formula  symmetry  system  method  remark  result  measured
Al2SeSI2  P-1  -  HSE06+D3  -  lowest optical phonon at the zone centre (negative if imaginary) 20.18 cm⁻¹  -
AlTi4SiN2  P-6m2  -  r2SCAN  -  volume 12.6 Å³ per atom  -
SbN2F5  Immm  -  LDA  doubtful: it includes the strain energy of another functional's geometry  formation energy -1.82 eV per atom  -
Al6RhNi3Nb2  I4mm  under 20 GPa  PBEsol  -  volume 12.3 Å³ per atom  -
SnZr3O8  Immm  -  PBEsol  -  volume 12.6 Å³ per atom  -
wurtzite cadmium sulphide  P63mc  -1% [0001] uniaxial strain  B3PW91  -  computed smallest direct gap 2.542 eV  unstrained CdS (P63mc): band gap 2.42 eV
AlNbO4  F-43m  -  r2SCAN  doubtful  hole mass (harmonic mean over directions) 2.349 m_e  -
NiHfGe2  P4/nmm  -  PET-OMat-S (machine-learned potential)  -  volume 16.0 Å³ per atom  -
CuGeF6  P-1  -1% biaxial strain parallel to (001)  MS-B86bl  -  computed band gap 1.00 eV  -
V4NiGaC2  P-6m2  -  MS1  -  density of states within about 0.2 eV of the Fermi level 0.525 states/eV per atom  -
AgMg3Ca2  R-3m  -  r2SCAN  -  density 2.773 g/cm³; mean distance to the nearest neighbour 3.180 Å; lattice constant a 6.065 Å; lattice constant c 14.72 Å; mean distance from the Ag site to its 6 nearest neighbours 3.013 Å  -
AlB7N8  P3m1  +1% biaxial strain in the (0001) plane  PET-OMat-S (machine-learned potential)  -  mean lattice thermal conductivity at 300 K 197.3 W/(m K); lattice thermal conductivity across the c axis at 300 K 254.0 W/(m K); lattice thermal conductivity along the c axis at 300 K 83.92 W/(m K); mean lattice thermal conductivity at 300 K with a single isotope of each element 255.6 W/(m K)  -